In2AlGa3Sb6 (space group P1) | DFT-PBEsol | Voigt–Reuss–Hill shear modulus: 26.34 GPa | E_Hill: 66.86 GPa | VRH Poisson's ratio: 0.269 | calculated Vickers hardness (empirical relation): 3.977 GPa | polycrystalline P-wave velocity: 3.922 km/s | speed of sound (shear waves, polycrystal): 2.204 km/s
Bi3SbTe4S2 (space group Pm) | MGGAC | harmonic mean of the directional hole effective masses: 0.235 mₑ
Al (space group P6/mmm) | MS2 | V/N: 17.0 A^3/atom [measured: Al (Fm-3m): volume 16.41 Å³/atom (diffraction)]
AgMnO2 (space group C2/m), +2% biaxial strain in the (100) plane | PBEsol+DMFT (remark: not the ground state) | largest persistent d-electron local moment in the paramagnet: 3.907 μ_B | maximum equal-time d-shell moment: 3.984 μ_B